Computed values

| compound | symmetry | system | expt. | theory | remark | result |
|---|---|---|---|---|---|---|
| ZrTaC2 | R-3m | - | - | MACE-MPA-0 (machine-learned potential) | - | volume per atom 12.0 Å³ per atom |
| Y2ScInN4 | I-4m2 | +4.5% biaxial strain in the (001) plane, other dimensions held | - | PW91 | - | conduction-band effective mass 0.38 m_e |
| bronze-phase titanium dioxide | - | at 6 GPa | TiO2 (TiO2 (B), C2/m): band gap 3.0 eV (n-type) | r2SCAN meta-GGA | - | calculated electronic band gap 3.29 eV |
| InGa3O6 | R3 | +2% biaxial strain in the (0001) plane | - | GFN1-xTB (tight binding) | - | average in-plane normal stress (+ tensile, − compressive) 4.945 GPa |
| Mg8S4Te3Se | P3m1 | - | - | PBE+D3(BJ) | doubtful: it includes the strain energy of another functional's geometry | enthalpy of formation -1.14 eV/atom |
| sodium bismuth sulfide (NaBiS2) | R-3m | at 4.5 GPa | - | MACE-MPA-0 (machine-learned potential) | - | volume per atom 22.3 Å³ per atom |
| ZnPb3O4 | P4mm | - | - | DFT-LDA | doubtful | conduction-band effective mass 0.45 m_e |
| Al4Se3S | P3m1 | - | - | r2SCAN+rVV10 | - | C33 28.42 GPa; C44 8.56 GPa; Poisson's ratio (Voigt–Reuss–Hill average) 0.228 |
| NbTa3Si4 | Pmm2 | - | - | GGA-PBE | - | enthalpy of formation -0.30 eV/atom |
| In2B5P2Sb5 | Cm | - | - | GGA-PBEsol | - | average distance from the B site to its 4 nearest neighbors 2.211 Å |
| VNiSi | F-43m | - | - | GGA-PBEsol | - | C12 141.4 GPa; C44 92.72 GPa; max. atomic spin moment m_s 0.741 μB; Drude plasma energy ħω_p averaged over directions 2.921 eV; (ρλ)_avg over directions 9.937 10⁻¹⁶ Ω m²; Poisson's ratio (Voigt–Reuss–Hill average) 0.310 |
| Mn2Au | I4/mmm | - | volume 15.76 Å³/atom (diffraction) | MACE-MPA-0 (machine-learned potential) | not the ground state | volume per atom 15.2 Å³ per atom |
| GaAl3P2As2 | Pm | - | - | GGA-PBEsol | - | calculated electronic band gap 1.21 eV |
| Se | P3121 | +2.4% shear strain between [0001] and [11-20] | unstrained Se (grey (trigonal), P3121): band gap 1.8 eV | GGA-PBEsol | - | calculated electronic band gap 0.32 eV |
| Ga7AlAs8 | Cm | -1% biaxial strain in the (100) plane | - | GFN1-xTB (tight binding) | - | volume per atom 23.4 Å³ per atom |
| LaLuO3 | P3m1 | - | - | WC | doubtful | m_h* (harmonic average over directions) 1.149 m_e |
| BiSbSe3 | - | isolated sheet, +4.8% biaxial strain in its plane | - | GGA-PBEsol | doubtful: the gap is so narrow that the bands may be crossed or inverted | calculated electronic band gap 0.04 eV |
| wurtzite aluminum nitride | - | -1% uniaxial strain along [11-20] | - | DFT-LDA | - | wavenumber of the lowest-lying optical phonon at the Brillouin zone centre (negative if imaginary) 236.3 cm-1 |
| zinc-blende aluminum phosphide | - | - | band gap 2.43 eV (zincblende, 300 K, indirect) | GW (G0W0 from PBE) | - | calculated electronic band gap 2.32 eV |
| Cd3Sn5O8 | Imm2 | - | - | DFT-LDA | doubtful: it includes the strain energy of another functional's geometry | enthalpy of formation -1.27 eV/atom |
| WSeO6 | P6/mmm | - | - | DFT-LDA | - | calculated electronic band gap 0.00 eV |
| InPbS | R-3m | - | - | r2SCAN meta-GGA | - | calculated electronic band gap 0.00 eV |
| InGaSe2Te | R3m | - | - | DFT-LDA | doubtful: it includes the strain energy of another functional's geometry | enthalpy of formation -0.36 eV/atom |
| CoNi3Ge2Si2 | Pm | +3% biaxial strain in the (001) plane | - | GGA-PBEsol | - | average DOS within approximately ±0.2 eV of the Fermi level 0.314 states/eV per atom; elastic strain energy 18.49 meV per atom; average in-plane normal stress (+ tensile, − compressive) 7.510 GPa |